DFT results

compound & space group & case & functional & remark & result & measured \\
\hline
Cu2InGaO4 & P-3m1 & under uniaxial strain of -2.4% in the [1-100] direction & MACE-MPA-0 (machine-learned potential) & - & lowest q = 0 optical phonon frequency ν_opt (minus sign if imaginary) 43.56 1/cm & - \\
wurtzite gallium antimonide & - & under uniaxial strain of -1.5% in the [11-20] direction & LDA & - & volume 27 Å³/atom & - \\
MoGeSi & I4mm & +1.2% biaxial strain in the (110) plane & PBEsol & - & volume 14 Å³/atom & - \\
CdPbSe2 & P4/mmm & P = 4 GPa & PBE & - & volume 25 Å³/atom & - \\
InScAl2O6 & I-42m & - & MACE-MPA-0 (machine-learned potential) & without LO-TO splitting & highest-frequency Γ mode without LO–TO splitting 840 1/cm & - \\
Mn3Fe3Sn2 & P-6m2 & - & PBE & - & net magnetic moment μ 1.4 μB per atom & - \\
NiAgSn8 & C222 & - & RPBE & doubtful: it includes the strain energy of another functional's geometry & ΔH_f 0.0 eV per atom & - \\
LaZn5 & P6/mmm & -0.8% biaxial strain parallel to (0001) & PBEsol & - & volume 17 Å³/atom & unstrained LaZn5 (P6/mmm): volume 18.36 Å³/atom (296 K, diffraction) \\
Hf2SiN4 & I-42d & - & PET-OMAD-S+D3(BJ) (machine-learned potential) & - & lowest q = 0 optical phonon frequency ν_opt (minus sign if imaginary) 97.90 1/cm & - \\
InY2AlN4 & P3m1 & - & PBEsol & - & calculated lowest direct band-gap energy E_dir 1.143 eV & - \\
RuCoNi & I4mm & - & LDA & doubtful: it includes the strain energy of another functional's geometry & ΔH_f 0.1 eV per atom & - \\
KScSiO4 & P63 & - & PBEsol & - & ΔH_f -2.9 eV per atom & - \\
Mg2ZnO3 & P3m1 & -2.4% biaxial strain in (0001), no Poisson relaxation & r2SCAN & - & average electron effective mass 0.34 m0 & - \\
CoCuAl & P3m1 & - & PBE & - & net magnetic moment μ 0.4 μB per atom & - \\
ditungsten nitride & P-31m & +2% biaxial strain in (0001), no Poisson relaxation & r2SCAN & - & calculated electronic band gap 0.0 eV & - \\
Li2CrI6O18 & P3 & - & PBE+U & - & unit-cell parameter a 9.346 Å; cell length c 5.322 Å & - \\